rhombohedral Al4C3, at 8 GPa
functional: AM05
volume: 11 Å³ per atom
expt.: Al4C3 (R-3m) at ambient pressure: volume 11.42 Å³/atom (diffraction)

Nb [Im-3m]
functional: PBE
volume: 18 Å³ per atom
expt.: volume 18.56 Å³/atom (diffraction)

hexagonal CPTaV [P-6m2, no. 187]
functional: SevenNet-0 (machine-learned potential)
volume: 16 Å³ per atom

cadmoselite (CdSe), at 1 GPa
functional: PET-MAD-S 1.6+D3(BJ) (machine-learned potential)
volume: 28 Å³ per atom
expt.: CdSe (P63mc) at ambient pressure: volume 28.05 Å³/atom (diffraction)

tetragonal Nb-Rh-Co-Al compound NbRhCoAl [P4mm, no. 99]
functional: MACE-MPA-0 (machine-learned potential)
volume: 14 Å³ per atom

rhombohedral AlAsBN [R3m, no. 160], at 2 GPa
functional: PET-OMat-S (machine-learned potential)
volume: 13 Å³ per atom

AlB2-type ScB2 [P6/mmm], at 5 GPa
functional: PET-OMAD-S (machine-learned potential)
volume: 10 Å³ per atom
expt.: ScB2 (P6/mmm) at ambient pressure: volume 10.08 Å³/atom (diffraction)

cubic ordered Zr0.75Ti0.25C [Pm-3m, no. 221]
functional: PBE
volume: 12 Å³ per atom

c-BN
functional: r2SCAN+D3(BJ)
volume: 6 Å³ per atom
expt.: volume 5.91 Å³/atom (diffraction)

A15 Nb3Sn [Pm-3n]
functional: rev-vdW-DF2
volume: 19 Å³ per atom
expt.: volume 18.49 Å³/atom (diffraction)

tetragonal Ni-Cu-Al compound NiCuAl2 [P4/mmm, no. 123]
functional: r2SCAN
volume: 12 Å³ per atom

hexagonal titanium tungsten aluminum carbide (TiWAlC) [P63mc, no. 186]
functional: PBE
volume: 13 Å³ per atom

tetragonal titanium niobium carbide (TiNbC2) [P4/nmm, no. 129], 2 + 2 superlattice
functional: PET-OMat-S (machine-learned potential)
volume: 11 Å³ per atom

L12 AuPd3
functional: PBEsol
volume: 15 Å³ per atom

zircon-type O4SiZr
functional: LDA
volume: 11 Å³ per atom
expt.: volume 10.93 Å³/atom (diffraction)

SnPbTe2 [P4/mmm]
functional: PET-OMAD-S (machine-learned potential)
volume: 32 Å³ per atom